## Ba2HfSe4 (P21/m)
HSE06 results
average volume per atom: 34 Å³ per atom

## MnPt9Au2 (P4/mmm)
BEEF-vdW results
average volume per atom: 16 Å³ per atom

## CsPbBr3 (R-3c)
r2SCAN results
average volume per atom: 41 Å³ per atom
observed: CsPbBr3 (Pnma): volume 39.83 Å³/atom (diffraction)

## B7As3Bi4 (R3m)
r2SCAN results
average volume per atom: 18 Å³ per atom

## HfNbRuNi (P4mm)
PBEsol results
average volume per atom: 15 Å³ per atom

## GdCuOSe (P4/nmm)
HSE06 results
average volume per atom: 17 Å³ per atom

## WSO6 (Cmmm)
r2SCAN results
average volume per atom: 12 Å³ per atom

## Na4HgP2 (R-3m), +0.75% uniaxial strain parallel to [0001]
r2SCAN results
average volume per atom: 26 Å³ per atom
observed: unstrained Na4HgP2 (R-3m): volume 26.32 Å³/atom (diffraction)

## TaW2Rh (Fm-3m)
PBEsol results
average volume per atom: 16 Å³ per atom

## Co6CuAg (Pmm2), at 7.5 GPa
r2SCAN results
average volume per atom: 11 Å³ per atom

## In3ScO6 (R-3)
PBEsol results
average volume per atom: 13 Å³ per atom

## PtAl2SnO6 (R3)
HSE06 results
average volume per atom: 10 Å³ per atom

## Ni3Fe2Co3 (Pm)
SevenNet-l3i5 (machine-learned potential) results
average volume per atom: 11 Å³ per atom

## C18H10S4 (P-1)
rVV10 results
average volume per atom: 12 Å³ per atom

## W2MoSe6 (P-6m2), (0001) biaxial strain, ε = -0.75%
GFN1-xTB (tight binding) results
remark: doubtful: it relaxed to a cell whose proportions differ from the given one's by over 8%
average volume per atom: 19 Å³ per atom

## La2Pd4Si4ON (P4/mmm)
r2SCAN results
average volume per atom: 17 Å³ per atom